Computed values

SrIr<sub>2</sub>B<sub>2</sub> in Fddd, No. 70, +3% biaxial strain in the (001) plane by DFT (r2SCAN) -> unit-cell parameter a 6.249 Å, cell length b 9.719 Å, lattice parameter c 10.42 Å, crystallographic density D<sub>x</sub> 10.37 g cm⁻³, average nearest-neighbor distance 2.317 Å, smallest first-neighbour distance of boron 2.115 Å [experimental value: SrIr2B2 (Fddd): a = 10.723 Å (on the paper's own axes)]
brannerite-type CdV<sub>2</sub>O<sub>6</sub> in C2/m, No. 12 by DFT (PBEsol) -> unit-cell parameter a 9.387 Å, cell length b 3.542 Å, lattice parameter c 6.953 Å, crystallographic density D<sub>x</sub> 4.855 g cm⁻³, average nearest-neighbor distance 1.784 Å, conventional unit-cell parameter β 113.4 degrees [experimental value: a = 9.359, b = 3.568, c = 6.98 Å (crystal structure determination, on the paper's own axes), density 4280 kg/m³]